Simulation summary

We ran LDA on the (10-11) surface plane of rhombohedral AlGa<sub>2</sub>Ca<sub>4</sub> (#166) (8.7 Å film) and found that its density of electronic states g(E) within roughly 0.2 eV on either side of the Fermi level is 1.259 states/eV per atom.
When the (0 0 1) surface plane of orthorhombic chromium tetraboride (CrB<sub>4</sub>) (#58) (7.1 Å film) is calculated with LDA, the density of electronic states g(E) within roughly 0.2 eV on either side of the Fermi level is 0.378 states/eV per atom, the degree of spin polarisation around E<sub>F</sub> is -12.72 % and the maximum spin magnetic moment on a single atom is 1.057 μB.
We ran PBEsol on the (1 1 0) surface plane of tetragonal Al<sub>2</sub>YLa (#123) (5.2 Å film) and found that its density of electronic states g(E) within roughly 0.2 eV on either side of the Fermi level is 0.760 states/eV per atom.
When TaB (Cmcm) is calculated with LDA, the density of electronic states g(E) within roughly 0.2 eV on either side of the Fermi level is 0.225 states/eV per atom.
When tetragonal NiIr<sub>2</sub>Fe (#119) is calculated with PBEsol, the density of electronic states g(E) within roughly 0.2 eV on either side of the Fermi level is 1.316 states/eV per atom, the ⟨v<sub>F</sub>⟩ is 2.648 10⁵ m/s, the degree of spin polarisation around E<sub>F</sub> is -19.67 %, the G<sub>VRH</sub> is 140.0 GPa, the polycrystalline Young's modulus (Hill) is 359.1 GPa and the elastic tensor component C<sub>11</sub> is 380.3 GPa.
We ran r2SCAN on the (1 1 0) surface plane of orthorhombic BiCu<sub>3</sub>S<sub>4</sub> (#31) (9.9 Å film) and found that its density of electronic states g(E) within roughly 0.2 eV on either side of the Fermi level is 0.679 states/eV per atom.
When tetragonal Al<sub>2</sub>Au<sub>7</sub>Mg (#139) is calculated with r2SCAN+SOC, the density of electronic states g(E) within roughly 0.2 eV on either side of the Fermi level is 0.287 states/eV per atom.
When the (1 0 0) surface plane of monoclinic Ag<sub>2</sub>Pt (#10) (6.9 Å film) is calculated with r2SCAN+SOC, the density of electronic states g(E) within roughly 0.2 eV on either side of the Fermi level is 0.429 states/eV per atom.
When tetragonal ZnW<sub>4</sub>Ta<sub>5</sub> (#123) is calculated with HSE06, the density of electronic states g(E) within roughly 0.2 eV on either side of the Fermi level is 0.540 states/eV per atom.
When the (11-20) surface plane of hexagonal PtCaAs (#187) (6.3 Å film) is calculated with MVS, the density of electronic states g(E) within roughly 0.2 eV on either side of the Fermi level is 0.732 states/eV per atom.
We ran r2SCAN on the (11-20) surface plane of hexagonal NiPdCo<sub>2</sub> (#187) (3.8 Å film) and found that its density of electronic states g(E) within roughly 0.2 eV on either side of the Fermi level is 0.907 states/eV per atom, its degree of spin polarisation around E<sub>F</sub> is -68.76 % and its maximum spin magnetic moment on a single atom is 2.197 μB.
When orthorhombic GaEr (#63) is calculated with r2SCAN, the density of electronic states g(E) within roughly 0.2 eV on either side of the Fermi level is 1.756 states/eV per atom, the ⟨v<sub>F</sub>⟩ is 1.238 10⁵ m/s, the degree of spin polarisation around E<sub>F</sub> is -59.04 % and the maximum spin magnetic moment on a single atom is 3.009 μB. When it is measured, the ordered moment is 8.7 μB (for Er, 3 K, high-resolution neutron powder diffraction).
We ran r2SCAN on the (10-11) surface of Mg2Rh3Ge2 (R-3m) (10.9 Å film) and found that its density of electronic states g(E) within roughly 0.2 eV on either side of the Fermi level is 0.490 states/eV per atom.
When the (1 0 0) surface plane of orthorhombic Ga<sub>3</sub>Pd (#63) (8.5 Å film) is calculated with HSE06, the density of electronic states g(E) within roughly 0.2 eV on either side of the Fermi level is 0.221 states/eV per atom.
When the (0 0 1) surface plane of orthorhombic NiRu<sub>4</sub> (#71) (19.6 Å film) is calculated with HISS, the density of electronic states g(E) within roughly 0.2 eV on either side of the Fermi level is 0.564 states/eV per atom.
We ran PBEsol on the (11-20) surface plane of hexagonal Cu<sub>3</sub>Ni (#187) (7.5 Å film) and found that its density of electronic states g(E) within roughly 0.2 eV on either side of the Fermi level is 0.627 states/eV per atom, its degree of spin polarisation around E<sub>F</sub> is -22.68 % and its maximum spin magnetic moment on a single atom is 0.472 μB.
We ran HISS on tetragonal PtRh<sub>4</sub>Ta<sub>5</sub> (#123) and found that its density of electronic states g(E) within roughly 0.2 eV on either side of the Fermi level is 0.586 states/eV per atom.
We ran vdW-DF-C09 on the (0 0 1) surface plane of orthorhombic PtMg<sub>2</sub>Sr (#63) (12.2 Å film) and found that its density of electronic states g(E) within roughly 0.2 eV on either side of the Fermi level is 0.430 states/eV per atom.
We ran HSEsol on a slab model of the (110) surface of Cu<sub>2</sub>PdPt (about 8 Å thick) and found that its density of electronic states g(E) within roughly 0.2 eV on either side of the Fermi level is 0.619 states/eV per atom.
When the (1 1 0) surface plane of tetragonal AlGa<sub>3</sub>Co<sub>4</sub> (#123) (8.0 Å film) is calculated with PBEsol, the density of electronic states g(E) within roughly 0.2 eV on either side of the Fermi level is 0.804 states/eV per atom.
We ran PBEsol on the (11-20) surface plane of hexagonal AlNbZrC (#187) (6.3 Å film) and found that its density of electronic states g(E) within roughly 0.2 eV on either side of the Fermi level is 0.637 states/eV per atom.
When the (1 0 0) surface plane of tetragonal Ir<sub>2</sub>TiCaGe (#119) (8.1 Å film) is calculated with r2SCAN+D3(BJ)+SOC, the density of electronic states g(E) within roughly 0.2 eV on either side of the Fermi level is 0.607 states/eV per atom.
We ran HSE06 on the (1 0 0) surface plane of tetragonal CaGe<sub>3</sub> (#139) (7.6 Å film) and found that its density of electronic states g(E) within roughly 0.2 eV on either side of the Fermi level is 0.334 states/eV per atom.
We ran r2SCAN on a slab model of the (10-10) surface of Sn<sub>2</sub>Pd<sub>6</sub>Si (about 12 Å thick (on the ordered crystal's own axes)) and found that its density of electronic states g(E) within roughly 0.2 eV on either side of the Fermi level is 0.305 states/eV per atom.
We ran PBEsol on the (1 1 0) surface plane of L21 GaRu<sub>2</sub>Mn (8.4 Å film) (remark: not the ground state) and found that its density of electronic states g(E) within roughly 0.2 eV on either side of the Fermi level is 0.789 states/eV per atom, its degree of spin polarisation around E<sub>F</sub> is 26.54 % and its maximum spin magnetic moment on a single atom is 2.898 μB.
We ran HSE06 on the (0 0 1) surface plane of orthorhombic CrHf<sub>2</sub>N<sub>3</sub> (#71) (9.2 Å film) and found that its density of electronic states g(E) within roughly 0.2 eV on either side of the Fermi level is 0.204 states/eV per atom, its degree of spin polarisation around E<sub>F</sub> is 20.26 % and its maximum spin magnetic moment on a single atom is 2.707 μB.
When the (1 0 0) surface plane of tetragonal IrHfCa (#129) (9.0 Å film) is calculated with vdW-DF-C09, the density of electronic states g(E) within roughly 0.2 eV on either side of the Fermi level is 0.945 states/eV per atom.
We ran SOGGA on the (1 1 0) surface plane of tetragonal GaAuSr<sub>4</sub> (#123) (10.9 Å film) and found that its density of electronic states g(E) within roughly 0.2 eV on either side of the Fermi level is 0.963 states/eV per atom.
When a slab model of the (100) surface of Rh<sub>7</sub>V<sub>3</sub> (about 13 Å thick ({110} on the underlying cubic axes), with Co for the outermost Rh) is calculated with r2SCAN (remark: doubtful), the density of electronic states g(E) within roughly 0.2 eV on either side of the Fermi level is 0.919 states/eV per atom, the degree of spin polarisation around E<sub>F</sub> is -27.79 % and the maximum spin magnetic moment on a single atom is 1.980 μB.
We ran r2SCAN+rVV10 on the (010) surface of C54 TiGe2 (Fddd) (10.7 Å film) and found that its density of electronic states g(E) within roughly 0.2 eV on either side of the Fermi level is 0.462 states/eV per atom.
We ran LDA on the (1 1 0) surface plane of cubic ZnAgYLa (#216) (15.5 Å film) and found that its density of electronic states g(E) within roughly 0.2 eV on either side of the Fermi level is 1.093 states/eV per atom.
When the (1 0 0) surface plane of orthorhombic Pd<sub>3</sub>S (#63) (14.6 Å film) is calculated with v2-sregTM, the density of electronic states g(E) within roughly 0.2 eV on either side of the Fermi level is 0.472 states/eV per atom.